DFT results

Ti8CrBi2 (Immm)
functional: DFT-r2SCAN
largest sphere-integrated spin magnetisation: 1.06 μB

dolerophanite (copper oxysulfate)
functional: DFT-r2SCAN
largest sphere-integrated spin magnetisation: 0.65 μB
ΔE (lowest non-altermagnetic order minus lowest altermagnetic order): -4.9 meV per magnetic atom
expt.: ordered moment = 0.86 μB (monoclinic dolerophanite, for Cu, 1.5 K, neutron powder diffraction)

Hf3Co2In3 (P-62m)
functional: DFT-r2SCAN
largest sphere-integrated spin magnetisation: 1.21 μB
mean spin splitting ⟨ΔEs⟩ of the filled bands (topmost 1 eV): 0.014 eV
splitting between spin-up and spin-down bands averaged over the bottom 1 eV of empty states: 0.014 eV
maximum spin polarisation of the current: 0.0 %
ΔE (lowest non-altermagnetic order minus lowest altermagnetic order): 29 meV per magnetic atom

UMn4P2 (P42/mnm)
functional: DFT-r2SCAN
largest sphere-integrated spin magnetisation: 3.19 μB
mean spin splitting ⟨ΔEs⟩ of the filled bands (topmost 1 eV): 0.037 eV
splitting between spin-up and spin-down bands averaged over the bottom 1 eV of empty states: 0.043 eV
maximum spin polarisation of the current: 10 %
ΔE (lowest non-altermagnetic order minus lowest altermagnetic order): 28 meV per magnetic atom

Sr2Ag2NiO2Se2 (I4/mmm)
functional: DFT-r2SCAN
largest sphere-integrated spin magnetisation: 1.52 μB

HfMn4In (F-43m)
functional: DFT-r2SCAN
largest sphere-integrated spin magnetisation: 3.27 μB
ΔE (lowest non-altermagnetic order minus lowest altermagnetic order): -127 meV per magnetic atom

EuIr2Si2 (I4/mmm)
functional: DFT-r2SCAN
largest sphere-integrated spin magnetisation: 6.68 μB

LiOsCl6 (C2/m)
functional: r2SCAN+rVV10
largest sphere-integrated spin magnetisation: 1.57 μB